{"formula": "InAlTe3", "sg": "Cm", "case": "sheet, 1 layer", "xc": "LDA", "ionization potential [eV]": 5.18}
{"formula": "W3MoN4 (tungsten molybdenum nitride)", "sg": "Pmn2_1", "xc": "GGA-PBEsol", "theoretical band gap [eV]": 0.00}
{"formula": "tetragonal ZrO2", "experiment": "volume = 11.13 Å³/atom (diffraction)", "xc": "SevenNet-0 (machine-learned potential)", "volume [Å³/atom]": 11.8}
{"formula": "WZ InP", "case": "(11-20) facet, 6.3-Å-thick slab", "experiment": "InP (F-43m): electron affinity = 4.35 eV", "xc": "HSE06@PBE", "electron affinity [eV]": 3.98}
{"formula": "B2 CoFe", "sg": "Pm-3m", "case": "(1 1 0) facet, 12.1-Å-thick slab", "xc": "r²SCAN", "work function [eV]": 4.93}
{"formula": "NaLaOSe", "sg": "R3m", "xc": "RPBE", "remark": "doubtful: it includes the strain energy of another functional's geometry", "formation energy [eV/atom]": -2.03}
{"formula": "strontianite (SrCO3)", "sg": "Pnma", "case": "(001) surface, 12.6 Å film", "xc": "LAK", "theoretical smallest direct gap [eV]": 4.428}
{"formula": "Mn-Cu-Cd-Al compound MnCuCdAl", "sg": "P4mm", "case": "(1 1 0) facet, 4.0-Å-thick slab", "xc": "GGA-PBEsol", "magnetic moment [μB/atom]": 0.82}
{"formula": "ZnAlInSe4", "sg": "I-4", "xc": "GGA-PBE", "electron effective mass [m_e]": 0.15}
{"formula": "hcp Pb", "sg": "P6_3/mmc", "case": "(0001) facet, 14.6-Å-thick slab", "experiment": "bulk Pb (Fm-3m): band gap = 0 eV (a metal, no gap)", "xc": "GGA-PBE", "theoretical band gap [eV]": 0.00}
{"formula": "Mo-Ir-Cu compound Mo6IrCu", "sg": "P4/mmm", "case": "neutral Mo-site vacancy (next to 4 Ir and 8 Mo), cell size N_atoms = 32", "xc": "GGA-PBE", "mean outward shift of the defect site's first shell of neighbours [Å]": -0.032, "largest shift of a host atom [Å]": 0.058}
{"formula": "InGa2Al2Sb5 (indium gallium aluminum antimonide)", "sg": "R3m", "case": "(11-20) facet, 8.9-Å-thick slab", "xc": "GGA-PBE", "theoretical smallest direct gap [eV]": 0.978}
{"formula": "Sb2SeSTe", "sg": "P2/m", "case": "Al atom occupying a Sb lattice site (next to 2 S, 1 Se and 3 Te), 1 in every 16 substituted", "xc": "MACE-MPA-0+D3(BJ) (machine-learned potential)", "substitution energy [eV]": -0.96}
{"formula": "Mg5ZnS6", "sg": "P31m", "xc": "GGA-PBEsol", "static dielectric constant": 7.1}
{"formula": "CoCuSi2 (cobalt copper silicide)", "sg": "Pmn2_1", "case": "(1 0 0) facet, 3.4-Å-thick slab", "xc": "GGA-PBE", "surface energy [J/m2]": 1.54}
{"formula": "In4NSb3", "sg": "P-4m2", "xc": "GGA-PBEsol", "lattice constant a [Å]": 4.332, "lattice constant c [Å]": 12.22}
{"formula": "Co3NiSi8 (cobalt nickel silicide)", "sg": "I4/mmm", "case": "neutral Ni antisite on the Co site (site 1 of 2), cell size N_atoms = 24", "xc": "LDA", "density of states within about 0.4 eV of the Fermi level [states/eV per atom]": 0.239}
{"formula": "TiSiTaC3", "sg": "Imm2", "case": "neutral Ta-site vacancy, cell size N_atoms = 30", "xc": "GGA-PBE", "mean outward shift of the defect site's first shell of neighbours [Å]": 0.152, "largest shift of a host atom [Å]": 0.175}
{"formula": "γ-LiAlO2", "case": "(0 0 1) facet, 4.7-Å-thick slab", "xc": "PW91", "ionization potential [eV]": 6.15}
{"formula": "AlCl3", "case": "sheet", "xc": "LDA", "theoretical band gap [eV]": 5.46}
{"formula": "KBBF (KBe2BO3F2)", "case": "Ge atom occupying a B lattice site, 1 in every 4 substituted", "xc": "GGA-PBE", "lattice constant a [Å]": 4.529, "lattice constant c [Å]": 19.52, "mean distance from the doped site to its 3 nearest neighbours [Å]": 1.782, "change in volume per atom [%]": 3.343}
{"formula": "β-HgS", "sg": "F-43m", "experiment": "HgS (F-43m): optical gap = 0.54 eV (film, absorption edge from transmission and reflection)", "xc": "HSE06", "theoretical smallest direct gap [eV]": 0.406}
{"formula": "C", "sg": "R-3m", "case": "nanosheet, 3 layers thick", "experiment": "C (graphene, P63/mmc): work function = 4.6 eV (monolayer)", "xc": "r²SCAN", "remark": "doubtful", "work function [eV]": 4.31}
{"formula": "BiSbS3", "sg": "Cm", "xc": "HSE06+D3(BJ)", "theoretical band gap [eV]": 0.82}
{"formula": "MgZnSi2O6", "sg": "R3", "xc": "rigid-ion Morse (force field)", "elastic constant C44 [GPa]": 63.73, "highest zone-centre vibration of the computed cell [cm⁻¹]": 920.5, "Poisson's ratio (Hill average)": 0.322, "longitudinal speed of sound in a polycrystal [km/s]": 8.250, "transverse speed of sound in a polycrystal [km/s]": 4.229, "elastic Debye temperature [K]": 674.0}
{"formula": "ilmenite-type CaSnO3", "experiment": "a = 5.487, c = 15.287 Å (diffraction); CaSnO3 (perovskite type, Pnma): density = 5.572 g/cm³ (X-ray cell volume)", "xc": "GGA-PBEsol", "lattice constant a [Å]": 5.506, "lattice constant c [Å]": 15.23, "density [g/cm³]": 5.151, "mean distance to the nearest neighbour [Å]": 2.106, "shortest distance between two atoms [Å]": 2.062}
{"formula": "GeSi3O8", "sg": "P-4", "case": "B atom occupying a Si lattice site (site 1 of 2), 1 in every 6 substituted", "xc": "GGA-PBEsol", "net spin moment of the cell [μB]": 1, "largest spin moment on one atom [μB]": 0.369}
{"formula": "Sr2CuO2I2", "sg": "I4/mmm", "case": "nanosheet, 2 layers thick", "xc": "PBE+D3(BJ)", "remark": "doubtful", "density of states within about 0.2 eV of the Fermi level [states/eV per atom]": 0.141}
{"formula": "Hf3ZrO8 (hafnium zirconium oxide)", "sg": "Pmm2", "case": "vanadium atom occupying a Hf lattice site (site 1 of 2), 1 in every 6 substituted", "xc": "LDA", "lattice constant a [Å]": 3.412, "lattice constant b [Å]": 7.313, "lattice constant c [Å]": 5.133, "mean distance from the doped site to its 8 nearest neighbours [Å]": 2.212, "change in volume per atom [%]": 0.239}
{"formula": "BaSrAl2As2 (barium strontium aluminum arsenide)", "sg": "Pm", "case": "neutral Ba-site vacancy, vs. pure elements, 24 atoms/cell", "xc": "GGA-PBEsol", "remark": "doubtful", "formation energy [eV]": 2.64}
{"formula": "HfSiC2", "sg": "R3m", "case": "neutral Si-site vacancy, cell size N_atoms = 28", "xc": "r²SCAN", "net spin moment of the cell [μB]": 2.049, "largest spin moment on one atom [μB]": 0.281}
{"formula": "BaSrZr2O6 (barium strontium zirconium oxide)", "sg": "Fm-3m", "xc": "MACE-MPA-0 (machine-learned potential)", "bulk modulus [GPa]": 153}